PBE+D3(BJ) run on SnSb (space group No. 123), +0.75% uniaxial deformation along [110] finished: atomic volume = 28.2 Å³/atom; vs experiment: unstrained SnSb (Fm-3m): volume 28.79 Å³/atom (diffraction)